DFT results

| compound | symmetry | case | experiment | functional | remark | result |
|---|---|---|---|---|---|---|
| Bi2TiMoO8 | C2 | neutral Ti antisite on the Bi site (site 2 of 2), 24-site supercell | - | mBJ | - | calculated widest gap in the density of states around E_F 1.580 eV; calculated energy separation between the highest filled and lowest empty states 0.475 eV |
| vacancy-ordered double perovskite cesium hexachlorotungstate(IV) | - | O incorporated on the Cl sublattice, substitution level 1/24 | - | GGA-PBE | doubtful | near-Fermi-level density of states (DOS, window half-width ≈ 0.4 eV) 0.682 states/eV per atom |
| ordered Al0.5In0.5P | Cm | - | - | PET-OMAD-S (machine-learned potential) | - | formation energy per atom -0.38 eV atom⁻¹ |
| ordered Mg0.5Zn0.5Se | P3m1 | (11-20) surface, 8.2 Å thick | - | GGA-PBEsol | - | VBM depth below vacuum 6.05 eV |
| ScPt3 | - | (111) film, about 9 Å thick | - | GGA-PBEsol | - | near-Fermi-level density of states (DOS, window half-width ≈ 0.2 eV) 0.969 states/eV per atom |
| InAl2BP4 | P3m1 | (11-20) surface, 3.8 Å film | - | GGA-PBEsol | - | E_vac − E_CBM 3.93 eV |
| NaTl-type LiZn | Fd-3m | (111) surface, 7.0 Å thick | - | r²SCAN | doubtful: it includes the strain energy of another functional's geometry | surface energy σ 0.76 J/m2 |
| InAlPAs | P3m1 | Si incorporated on the Al sublattice (site 1 of 3), substitution level 1/9 | - | GGA-PBEsol | - | substitution energy 1.46 eV |
| Nb4InC3 | P63/mmc | Zr incorporated on the Nb sublattice (6-fold site), x_Zr = 12.5% | - | GGA-PBE | - | near-Fermi-level density of states (DOS, window half-width ≈ 0.4 eV) 0.258 states/eV per atom |
| tungsten diphosphide | C2/m | (100) surface, 14.9 Å thick | - | PET-MAD-S 1.6 (machine-learned potential) | - | surface energy σ 1.58 J/m2 |
| Si2GeO6 | C2 | Al incorporated on the Ge sublattice, substitution level 1/4 | - | PBE+D3 | - | total spin moment per cell 0.999 μ_B; maximum local spin moment 0.152 μ_B |
| MnReS4 | P-1 | two-dimensional crystal, 1-layer | - | MACE-MPA-0+D3(BJ) (machine-learned potential) | - | cleaving energy 0.59 J/m2 |
| PtNi3Si4 | Pm | Au incorporated on the Ni sublattice (site 2 of 3), x_Au = 16.7% | - | GGA-PBEsol | - | near-Fermi-level density of states (DOS, window half-width ≈ 0.4 eV) 0.304 states/eV per atom |
| Ba2Mg4PbSb3 | P-4m2 | - | - | PET-OMat-S (machine-learned potential) | - | arithmetic mean of the Voigt and Reuss shear moduli 11.69 GPa; polycrystalline Young's modulus (Hill) 31.52 GPa; max. Γ phonon freq. (computed cell) 232.2 cm⁻¹; isotropic Poisson ratio (VRH) 0.348; longitudinal acoustic velocity (polycrystalline average) 3.153 km/s; transverse sound velocity v_t of the polycrystalline aggregate 1.520 km/s |
| ordered Ge0.5Si0.5O2 | I41md | - | - | GGA-PBEsol | - | formation energy per atom -2.28 eV atom⁻¹ |
| galena (PbS) | Fm-3m | (110) surface, 14.6 Å film | PbS (Fm-3m): work function = 4.8 eV | optB86b-vdW | - | vacuum work function 4.33 eV |
| wurtzite AlN | P63mc | (10-10) surface, 5.4 Å film | AlN (P63mc): electron affinity = 1.9 eV | rVV10 | - | E_vac − E_CBM 3.39 eV |
| Sn2SiGe3 | P3m1 | neutral missing Sn atom (site 1 of 4), 36-site supercell | - | revTPSS | doubtful | total spin moment per cell 0.254 μ_B; maximum local spin moment 0.027 μ_B |
| AuCu2Sn | Ama2 | (100) surface, 4.3 Å thick | - | GGA-PBE | - | vacuum work function 4.54 eV |
| ordered Cd0.5Hg0.5Se | P3m1 | neutral missing Se atom (next to 3 Cd and 1 Hg), pure-element reservoirs, 36-atom supercell | - | PET-OMAD-S+D3(BJ) (machine-learned potential) | - | formation enthalpy 2.00 eV |
| AlIn2Ga2P5 | I-4m2 | Ge incorporated on the P sublattice (next to 4 In), substitution level 1/25 | - | LDA | doubtful | total spin moment per cell 0.000 μ_B; maximum local spin moment 0.000 μ_B |
| InAlO3 | P63/mmc | (10-10) surface, 11.3 Å thick | - | GGA-PBE | - | E_vac − E_CBM 4.32 eV |
| TaMn2Al | Fm-3m | (110) surface, 4.2 Å thick | - | SevenNet-l3i5 (machine-learned potential) | - | surface energy σ 2.10 J/m2 |
| PtTe | R-3m | - | a = 3.961, c = 19.815 Å (ZrCl-type rhombohedral, 200 K, hexagonal setting, single crystal x-ray diffraction) | PBE+D3(BJ) | - | a 3.968 Å; lattice constant c 19.63 Å; ρ 12.01 g/cc; nearest-neighbor distance averaged over all atoms 2.605 Å; average interlayer spacing 6.545 Å |